Calculated properties

Formula, Space group, Theory, Mean atomic volume [Å^3/atom], measured
trigonal Pd2Ga2Al, "P-3m1, No. 164", r2SCAN, 16.0, -
rhombohedral SiC, "R3m, No. 160", r2SCAN, 10.5, SiC (P3m1): volume = 10.35 Å³/atom (diffraction)
monoclinic BeAl2SiO6, "P2_1/c, No. 14", r2SCAN, 8.5, -
orthorhombic Y2RuSi, "Amm2, No. 38", r2SCAN, 21.9, -
trigonal TiMo2In2C2, "P3m1, No. 156", r2SCAN, 14.8, -
Ca2Ta2O7, Fd-3m, r2SCAN+rVV10, 12.8, volume = 12.67 Å³/atom (diffraction)
monoclinic Mg3Mn2(CN2)5, "C2/m, No. 12", r2SCAN+rVV10, 10.9, -
monoclinic BaZnS2, "C2/c, No. 15", r2SCAN+rVV10, 24.6, -